Simulation summary

Crystal	Space group	System	Method	Remark	Result	measured
KNiIrCl6	P312	neutral H interstitial, 27-atom cell	DFT (r2SCAN)	-	calculated maximum gap around the Fermi energy 1.749 eV; calculated energy separation between the highest filled and lowest empty states 1.749 eV	-
orthorhombic Al8PAs6Sb	Pmm2, #25	silicon-on-phosphorus substitution, substituted fraction x = 1/4	PBEsol+D3(BJ)	-	calculated maximum gap around the Fermi energy 0.680 eV; calculated energy separation between the highest filled and lowest empty states 0.000 eV	-
Ge11Si	Pm	As substituting for Si, 1 in 4	DFT (r2SCAN)	-	calculated maximum gap around the Fermi energy 0.352 eV; calculated energy separation between the highest filled and lowest empty states 0.000 eV	-
monoclinic TiSe3	P21/m, #11	-	B3PW91	-	calculated maximum gap around the Fermi energy 0.905 eV; calculated energy separation between the highest filled and lowest empty states 0.905 eV	-
triclinic Al21Si2P10As9	P1, #1	pair in the middle configuration	DFT (LDA)	-	calculated maximum gap around the Fermi energy 1.106 eV; calculated energy separation between the highest filled and lowest empty states 0.000 eV	-
tetragonal LaNbO4	-	hafnium-on-niobium substitution, substituted fraction x = 1/8	hybrid DFT (HSE06)	-	calculated maximum gap around the Fermi energy 5.241 eV; calculated energy separation between the highest filled and lowest empty states 0.000 eV; cell spin magnetic moment 1 Bohr magnetons; maximum atom-resolved spin moment 0.133 Bohr magnetons	undoped LaNbO4 (monoclinic fergusonite, C2/c): band gap 4.35 eV (powder, UV-vis diffuse reflectance)
WZ GaAs	-	-	MS-B86bl	-	calculated maximum gap around the Fermi energy 0.687 eV; calculated energy separation between the highest filled and lowest empty states 0.687 eV	GaAs (phase not stated): band gap 1.43 eV (E0 gap)
orthorhombic GaAl6N7	Imm2, #44	-	optPBE-vdW	-	calculated maximum gap around the Fermi energy 3.296 eV; calculated energy separation between the highest filled and lowest empty states 3.296 eV	-
SnGe2STe2	Pm	N substituting for S (next to 4 Ge and 2 Sn), 1 in 4	DFT (r2SCAN)	-	calculated maximum gap around the Fermi energy 0.653 eV; calculated energy separation between the highest filled and lowest empty states 0.000 eV	-
rhombohedral Mg2SeTe	R3m, #160	sulfur-on-selenium substitution, substituted fraction x = 1/16	DD-r2SCANH	-	calculated maximum gap around the Fermi energy 3.380 eV; calculated energy separation between the highest filled and lowest empty states 3.380 eV	-
WN2	Fd-3m	V substituting for W, 12.5% V	DFT-PBEsol	-	calculated maximum gap around the Fermi energy 0.669 eV; calculated energy separation between the highest filled and lowest empty states 0.000 eV	-
6H-ZnS	-	palladium-on-zinc substitution (site 3 of 3), substituted fraction x = 1/18	DFT (r2SCAN)	doubtful: the moment doesn't fit the electron count, so bands are partly filled on this k-mesh	calculated maximum gap around the Fermi energy 1.537 eV; calculated energy separation between the highest filled and lowest empty states 0.000 eV	undoped ZnS (6H, P63mc): band gap 3.84 eV
orthorhombic Mg2RuH4	Cmcm, #63	iron-on-ruthenium substitution, substituted fraction x = 1/8	HISS	-	calculated maximum gap around the Fermi energy 1.948 eV; calculated energy separation between the highest filled and lowest empty states 1.948 eV	-
triclinic Mg2Hg3Zn2Te7	P1, #1	aluminum-on-zinc substitution (site 1 of 2), substituted fraction x = 1/4	mBEEF	-	calculated maximum gap around the Fermi energy 0.722 eV; calculated energy separation between the highest filled and lowest empty states 0.000 eV	-
orthorhombic Na2MgAlF7	Imma, #74	chlorine-on-fluorine substitution (next to 1 Al), substituted fraction x = 1/28	DD-RSH-CAM	-	calculated maximum gap around the Fermi energy 11.44 eV; calculated energy separation between the highest filled and lowest empty states 11.44 eV	-
layered LiNbO2	-	bromine-on-oxygen substitution, substituted fraction x = 1/16	DFT (r2SCAN)	-	calculated maximum gap around the Fermi energy 0.592 eV; calculated energy separation between the highest filled and lowest empty states 0.000 eV	-
tetragonal Cs3MnH5	I4/mcm, #140	-	HISS	-	calculated maximum gap around the Fermi energy 3.764 eV; calculated energy separation between the highest filled and lowest empty states 3.764 eV; maximum atom-resolved spin moment 3.836 Bohr magnetons	-
2H β-CuCNS	-	-	DFT (LDA)	-	calculated maximum gap around the Fermi energy 1.986 eV; calculated energy separation between the highest filled and lowest empty states 1.986 eV	band gap 3.6 eV
wolframite-type GaTaO4	-	lithium-on-gallium substitution, substituted fraction x = 1/4	hybrid DFT (HSE06)	-	calculated maximum gap around the Fermi energy 3.967 eV; calculated energy separation between the highest filled and lowest empty states 0.245 eV; cell spin magnetic moment 2 Bohr magnetons; maximum atom-resolved spin moment 0.516 Bohr magnetons	undoped GaTaO4 (P2/c): band gap 4.61 eV (powder, diffuse reflectance)
monoclinic KC2N2I	C2/m, #12	-	hybrid DFT (HSE06)	-	calculated maximum gap around the Fermi energy 5.861 eV; calculated energy separation between the highest filled and lowest empty states 5.861 eV	-
orthorhombic Na2Ca2C3O9	Amm2, #38	chlorine-on-oxygen substitution (site 3 of 4), with 11.1% chlorine	r2SCAN0	-	calculated maximum gap around the Fermi energy 4.638 eV; calculated energy separation between the highest filled and lowest empty states 4.638 eV; cell spin magnetic moment 1 Bohr magnetons; maximum atom-resolved spin moment 0.232 Bohr magnetons	undoped Na2Ca2C3O9 (Amm2): optical gap 6.05 eV (powder, UV cutoff edge in diffuse reflectance)
alpha-V2O5	-	arsenic-on-vanadium substitution, with 12.5% arsenic	DD-RSH-CAM	-	calculated maximum gap around the Fermi energy 4.175 eV; calculated energy separation between the highest filled and lowest empty states 4.175 eV	undoped V2O5 (Pmmn): optical gap 2.31 eV (powder, diffuse reflectance)
monoclinic MnIn2S2Se2	C2, #5	neutral missing sulfur atom, 35-atom simulation cell	LC-ωPBE	-	calculated maximum gap around the Fermi energy 6.886 eV; calculated energy separation between the highest filled and lowest empty states 6.886 eV; cell spin magnetic moment 25 Bohr magnetons; maximum atom-resolved spin moment 4.486 Bohr magnetons	-
hexagonal CsCaAt3	P63/mmc, #194	-	r2SCAN+rVV10	-	calculated maximum gap around the Fermi energy 3.223 eV; calculated energy separation between the highest filled and lowest empty states 3.223 eV	-
trigonal SrMn2F6	P-31m, #162	neutral missing fluorine atom, 27-atom simulation cell	RS-DDH	-	calculated maximum gap around the Fermi energy 3.432 eV; calculated energy separation between the highest filled and lowest empty states 3.432 eV; cell spin magnetic moment 29 Bohr magnetons; maximum atom-resolved spin moment 4.484 Bohr magnetons	-
triclinic KGeTaS5	P-1, #2	zirconium-on-tantalum substitution, substituted fraction x = 1/6	hybrid DFT (HSE06)	-	calculated maximum gap around the Fermi energy 1.800 eV; calculated energy separation between the highest filled and lowest empty states 0.000 eV	-
cubic Sn2F3Cl	P213, #198	bromine-on-chlorine substitution, substituted fraction x = 1/4	vdW-DF3-opt1	-	calculated maximum gap around the Fermi energy 3.264 eV; calculated energy separation between the highest filled and lowest empty states 3.264 eV	-
wolframite-type NiMoO4	-	selenium-on-molybdenum substitution, substituted fraction x = 1/4	HISS	not the ground state	calculated maximum gap around the Fermi energy 3.697 eV; calculated energy separation between the highest filled and lowest empty states 3.697 eV; cell spin magnetic moment 8 Bohr magnetons; maximum atom-resolved spin moment 1.773 Bohr magnetons	undoped NiMoO4 (P2/c): band gap 1.7 eV (polycrystal, 295 K, optical reflectance edge)
cubic Fr2RbScF6	Fm-3m, #225	-	DFT (r2SCAN)	-	calculated maximum gap around the Fermi energy 7.206 eV; calculated energy separation between the highest filled and lowest empty states 7.206 eV	-
orthorhombic RbLiBr2	Immm, #71	-	PBEsol+SOC	-	calculated maximum gap around the Fermi energy 4.007 eV; calculated energy separation between the highest filled and lowest empty states 4.007 eV	-
trigonal InYAl2N4	P3m1, #156	neutral yttrium on the indium site, (0001) biaxial strain ε = +3% (indexed on the ordered crystal's axes), 32 atoms per cell	DFT (LDA)	-	calculated maximum gap around the Fermi energy 1.613 eV; calculated energy separation between the highest filled and lowest empty states 1.613 eV	-
cubic NaSrAs	F-43m, #216	neutral missing strontium atom, 24-atom simulation cell	hybrid DFT (HSE06)	-	calculated maximum gap around the Fermi energy 1.144 eV; calculated energy separation between the highest filled and lowest empty states 0.000 eV; cell spin magnetic moment 2 Bohr magnetons; maximum atom-resolved spin moment 0.212 Bohr magnetons	-